Task: estimate the DFT (PBE) result for trigonal CrTiNbN₃ (P3m1) (ε_biax = -2% in the (0001) plane).
Answer: lattice parameter along the a axis 2.970 Å, unit cell dimension c 14.97 Å, mass per unit volume 6.819 g/cm³, average nearest-neighbor distance ⟨d_NN⟩ 2.101 Å, shortest bond length from Cr to its first coordination sphere 2.048 Å and longest center-to-vertex distance in the Cr coordination polyhedron 2.083 Å

Task: estimate the DFT (PBEsol) result for orthorhombic Mg₄HfTiO₈ (P222₁).
Answer: ΔH_f -3.1 eV/atom

Task: estimate the DFT (LDA) result for rhombohedral B₆N₅Sb (R32).
Answer: reciprocal of the direction-averaged inverse hole effective mass 0.311 mₑ

Task: estimate the PET-OMAD-S (machine-learned potential) result for monoclinic TaNb₂N₃ (C2/m) (5 GPa).
Answer: average volume per atom 10 A^3/atom

Task: estimate the hybrid DFT (HSE06) result for a 2D form of antimony trisulfide (biaxially strained in plane by +2%).
Answer: E_vac − E_VBM 6.6 eV

Q: What does DFT (r2SCAN) give for orthorhombic tungsten trioxide (Cmcm) ([100] axis strained uniaxially by -3%)?
A: The E_strained − E_unstrained is 7.117 meV/atom and the σ (uniaxial, tension positive) is -5.318 GPa.

Q: What does DFT (PBEsol) give for LaBi2FeO6 (R3) (at 10 GPa) (remark: doubtful)?
A: The average electron effective mass is 3.62 mₑ.

Task: estimate the HSE06@PBE result for CsInClBr (P4mm).
Answer: theoretical energy band gap 3.4 eV

Q: What does revPBE give for monoclinic copper thiochromite (P2/m)?
A: The magnetization M is 0.7 μ_B/atom.
As measured, CuCr2S4 (spinel, Fd-3m) has a saturation moment per atom of 0.71 μB.

Q: What does PET-OMat-S (machine-learned potential) give for orthorhombic Ba₂CuCrF₈ (Fmmm) (ε_biax = -0.75% in the (100) plane)?
A: The E_strained − E_unstrained is 0.586 meV/atom and the average of the two in-plane principal stresses (tension taken as positive) is -0.707 GPa.

Q: What does SevenNet-l3i5 (machine-learned potential) give for tetragonal Ir₂RhCoAl₄ (P4/mmm)?
A: The bulk modulus is 200 GPa.

Q: What does rev-vdW-DF2 give for Hf2SSe3 (P3m1)?
A: The mass per unit volume is 7.184 g/cm³, the average nearest-neighbor distance ⟨d_NN⟩ is 2.630 Å, the lattice parameter along the a axis is 3.704 Å, the unit cell dimension c is 12.18 Å and the mean bond length between the Hf site and its 6 nearest neighbours is 2.641 Å.

Q: What does DFT (PBEsol) give for CdSnO3 (C2/m)?
A: The lattice parameter along the a axis is 13.94 Å, the unit cell dimension b is 3.290 Å, the unit cell dimension c is 6.314 Å, the mass per unit volume is 6.638 g/cm³, the average nearest-neighbor distance ⟨d_NN⟩ is 2.050 Å and the conventional unit cell angle β is 105.3 degrees.
When CdSnO3 (perovskite type, Pnma) is measured, the density is 7.615 g/cm³ (X-ray cell volume).

Task: estimate the DFT (PBEsol) result for Co2Pd (P-3m1) (-2% biaxial strain in the (0001) plane).
Answer: average volume per atom 12 A^3/atom

Task: estimate the DFT (PBEsol) result for tetragonal strontium hafnate (P4mm) (remark: doubtful).
Answer: lowest zone-center optical phonon frequency (negative if imaginary) 29.45 1/cm

Q: What does DFT (LDA) give for L12 Ni₃Ge?
A: The ⟨v_F⟩ is 1.677 10⁵ m/s.

Q: What does optB88-vdW give for fcc nickel?
A: The magnetization M is 0.6 μ_B/atom.
Experimentally, Ni (Fm-3m) has a saturation moment per atom of 0.6 μB (bulk).

Task: estimate the revTPSS result for cubic RhAl₃ (Pm-3m) ([111] axis strained uniaxially by +2%).
Answer: electronic DOS in a window of about ±0.2 eV centered on the Fermi energy 0.308 states/eV per atom, ⟨v_F⟩ 6.237 10⁵ m/s, E_strained − E_unstrained 2.522 meV/atom and σ (uniaxial, tension positive) 2.700 GPa

Task: estimate the MACE-MPA-0 (machine-learned potential) result for orthorhombic In₄AlP₂Sb₃ (Imm2) (ε_biax = +0.5% in the (001) plane).
Answer: average volume per atom 31 A^3/atom

Q: What does DFT (PBE) give for half-Heusler TiPtGe (F-43m) (ε_biax = +1.6% in the (001) plane) (remark: doubtful)?
A: The average electron effective mass is 0.53 mₑ.

Q: What does DFT (PBEsol) give for cubic Fe₃AlH (Pm-3m) (spin-polarized, FM)?
A: The theoretical energy band gap is 0.0 eV.

Q: What does MACE-MPA-0 (machine-learned potential) give for trigonal NbMoN₂ (P-3m1)?
A: The Voigt–Reuss–Hill shear modulus is 176.3 GPa, the Young's modulus (Voigt–Reuss–Hill average) is 458.9 GPa, the c11 is 599.0 GPa, the c12 is 274.8 GPa, the c13 is 221.7 GPa and the c33 is 848.3 GPa.

Q: What does revPBE give for KGaF4 (I-4m2)?
A: The average volume per atom is 19 A^3/atom.
When KGaF4 (Pnma) is measured, the volume is 14.56 Å³/atom (diffraction).

Task: estimate the DFT (r2SCAN) result for tetragonal lead titanate (P4mm) (remark: doubtful).
Answer: unit cell dimension c 4.485 Å
In experiments on PbTiO3 (P4mm), a = 3.9, c = 4.142 Å (tetragonal perovskite, 298 K, X-ray powder diffraction).

Q: What does DFT (LDA) give for tetragonal La₂FeCoSi₂ (P-4m2) (remark: doubtful: the average over energy may be far from the value at the Fermi level itself, and can even change the other way)?
A: The electronic DOS in a window of about ±0.2 eV centered on the Fermi energy is 0.483 states/eV per atom.

Q: What does DFT (r2SCAN) give for cubic TiGa₃ (Pm-3m) (at the lattice parameters of ScGa₃)?
A: The average nearest-neighbor distance ⟨d_NN⟩ is 2.882 Å and the mean bond length between the Ti site and its 12 nearest neighbours is 2.882 Å.

Q: What does DFT (PBEsol) give for orthorhombic YVO₃ (Pnma) (starting from the orthorhombic Pnma phase)?
A: The average volume per atom is 11 A^3/atom.
In experiments on it, the volume is 11.14 Å³/atom (diffraction).

Task: estimate the PET-OMat-S (machine-learned potential) result for antiperovskite Y₃InC (+2.4% (110) biaxial strain, out-of-plane dimension fixed) (remark: without LO-TO splitting).
Answer: highest optical phonon frequency at Γ 307 1/cm

Q: What does DFT (PBE) give for orthorhombic LuYAl₂O₆ (Imm2)?
A: The v_t (polycrystal) is 3.792 km s⁻¹ and the Θ_D (elastic) is 577.8 K.

Task: estimate the DFT (PBEsol) result for hexagonal ZrCo₃B₂ (P6/mmm) ([11-20] axis strained uniaxially by -1%) (remark: without LO-TO splitting).
Answer: highest optical phonon frequency at Γ 676 1/cm

Task: estimate the HSE06@PBE result for 2H-tungsten diselenide (3 GPa).
Answer: theoretical energy band gap 1.1 eV
Experimentally, WSe2 (P63/mmc) has a band gap of 1.2 eV (n-type).

Q: What does DFT (PBEsol) give for GdTaO4 (P2/c) (+3% biaxial strain in the (001) plane)?
A: The highest spin moment of any atom is 6.786 μ_B, the E_strained − E_unstrained is 16.30 meV/atom and the average of the two in-plane principal stresses (tension taken as positive) is 6.860 GPa.